cubic Cs₂NaYCl₆ in Fm3̄m | DFT (PBEsol) | formation energy: -2.20 eV per atom [measured: formation enthalpy = -2400 kJ/mol (ideal cryolite (elpasolite), cubic, single crystal, 298 K, solution calorimetry with thermochemical cycle)]